Simulation summary

We ran r2SCAN, from the Fermi surface on CaCu4P2 in #166 and found that its mean free-carrier plasma frequency ωpl is 3.10 eV.

We ran isotropic Eliashberg theory in r2SCAN on TiVC2 in #59 (spin-orbit: if heavy) and found that its r2SCAN superconducting transition temperature from isotropic Eliashberg theory including any spin-orbit correction is 12.3 K.

We ran r2SCAN+rVV10 on AgIn in #63 and found that its mean atomic volume is 20.5 A^3/atom.

We ran r2SCAN+rVV10 on dicopper selenide in #14 and found that its mean atomic volume is 16.4 A^3/atom. Experimentally, Cu2Se (F-43m) has a volume of 16.60 Å³/atom (diffraction).

When CaAlSiO3N in Pnma is calculated with r²SCAN, the magnetization M is 0.00 Bohr magnetons per atom.

When the (001) surface of LiFe2Ru6Al3 in Immm is calculated with r²SCAN, the E_vac − EF is 3.89 eV.

When W5Mo (021) in #65 is calculated with r2SCAN+rVV10, the surface energy is 4.08 J/m2.

When As2Se2S in R-3m is calculated with r2SCAN+rVV10, the crystal density is 5.10 g/cm^3, the ΔE vs. competing phases is 46 meV/atom and the cohesive energy (E_coh) is 3.03 eV atom⁻¹.